Calculated properties

tetragonal Ti2CaBaO6 (P4/mmm), -1% [001] uniaxial strain by PBE → V/N 12 A^3/atom
tetragonal Pb2OS (P-4m2) by rVV10 → lowest zone-center optical phonon frequency (negative if imaginary) -123.0 cm-1
Sb, freestanding sheet, under an in-plane biaxial strain of +2% by LDA → strain energy Es 7.822 meV/atom, mean in-plane 2D stress (positive = tensile) 1.374 N/m
orthorhombic PtSr2O2S2 (Imm2), +0.5% [001] uniaxial strain by PBEsol (remark: doubtful) → average DOS within approximately ±0.2 eV of the Fermi level 0.152 states/eV per atom
antiperovskite SnCa3O by HSE06 → theoretical Eg 0.3 eV
trigonal Be3Cd3S5Se (P3m1), +1% [0001] uniaxial strain by r2SCAN → harmonic mean of the directional hole effective masses 0.615 m₀, strain energy Es 0.729 meV/atom, stress along the uniaxial loading direction (positive for tension) 1.286 GPa
hexagonal ZrAs (P6_3/mmc), initially wurtzite by PET-OMat-S (machine-learned potential) → formation enthalpy -0.8 eV/atom
tetragonal ZrPbO2Se (P4mm), -1% equibiaxial strain in (100) by PBE → V/N 20 A^3/atom
trigonal SnVSe4 (P3m1), under 1.5 GPa pressure by PBE → total magnetic moment per atom 0.2 μ_B/atom
h-BN (P6_3/mmc), +1.5% biaxial (0001) strain at constant perpendicular cell length by LDA (remark: without LO-TO splitting) → highest phonon wavenumber at q = 0 (without LO–TO splitting) 1313 cm-1 [experimental value: unstrained BN (hexagonal layered (h-BN), P63/mmc): highest zone-centre phonon = 1365 cm⁻¹ (powder, Raman spectroscopy)]
GaTlSe2, freestanding sheet by PBE (remark: doubtful) → electron affinity χ 4.3 eV
SiGe3O8 (Immm) by PBEsol → V/N 9 A^3/atom
monoclinic InScN2 (C2/m) by SevenNet-l3i5+D3(BJ) (machine-learned potential) (remark: without LO-TO splitting) → highest phonon wavenumber at q = 0 (without LO–TO splitting) 577 cm-1
Bi (Im-3m) by PET-MAD-S 1.6 (machine-learned potential) → V/N 31 A^3/atom [experimental value: Bi (R-3m): volume = 35.38 Å³/atom (diffraction)]
hexagonal NiCu (P-6m2), under 2.5 GPa pressure by EAM (force field) → V/N 11 A^3/atom
wurtzite InP by GW (G0W0@LDA) → theoretical minimum direct band gap 1.021 eV [experimental value: InP (P63mc): band gap = 1.42 eV (nanostructure, 300 K, photoluminescence)]